When La$_{3}$FeAg in No. 12 is calculated with r2SCAN, the volume is 29.4 Å³/atom.

We ran r2SCAN on Er2O2Se in P-3m1 and found that its volume is 16.6 Å³/atom. Measurements on Er2O2Se (P-3m1) find a volume of 16.79 Å³/atom (diffraction).

When IrGe$_{2}$ in No. 12 is calculated with r2SCAN, the volume is 16.4 Å³/atom.

We ran r2SCAN on ytterbium(II) fluoride in No. 136 and found that its volume is 16.9 Å³/atom.

We ran r2SCAN on strontium orthoborate in No. 12 and found that its volume is 13.3 Å³/atom. In the lab, Sr3(BO3)2 (R-3c) shows a volume of 13.48 Å³/atom (diffraction).

We ran r2SCAN on Rb$_{2}$KPuF$_{6}$ in No. 14 and found that its volume is 20.8 Å³/atom.

We ran r2SCAN on NiPd$_{6}$Sb in No. 12 and found that its volume is 15.2 Å³/atom.

When Ca$_{4}$MgAu$_{5}$ in No. 123 is calculated with r2SCAN, the volume is 22.3 Å³/atom.

We ran r2SCAN+rVV10 on InVSe$_{2}$ in No. 8 and found that its volume is 23.5 Å³/atom.

When V$_{5}$Ga$_{2}$Si in No. 140 is calculated with r2SCAN, the volume is 13.8 Å³/atom.

When Zr$_{2}$MoPd in No. 123 is calculated with r2SCAN, the volume is 18.5 Å³/atom.

We ran r2SCAN+U+rVV10 on Na2TlCrCl8 in P2/m and found that its volume is 24.0 Å³/atom.

When MgCu2Si2 in I4/mmm is calculated with r2SCAN, the volume is 14.9 Å³/atom.

When LiCeSnCl$_{6}$ in No. 163 is calculated with r2SCAN+U, the volume is 27.7 Å³/atom.

When C$_{12}$H$_{10}$O$_{4}$ in No. 2 is calculated with r2SCAN+rVV10, the volume is 9.0 Å³/atom.

When CsLu(BH4)4 in I41/a is calculated with r2SCAN, the volume is 11.9 Å³/atom.